First-principles data

When infinite-layer CaCuO₂ (+2% biaxial strain in the (100) plane) is calculated with r2SCAN (remark: without LO-TO splitting), the top zone-centre optical mode is 633 cm-1. In experiments on CaCuO2 (infinite-layer, P4/mmm), the highest zone-centre phonon is 573 cm⁻¹ (film, 300 K, infrared reflectivity).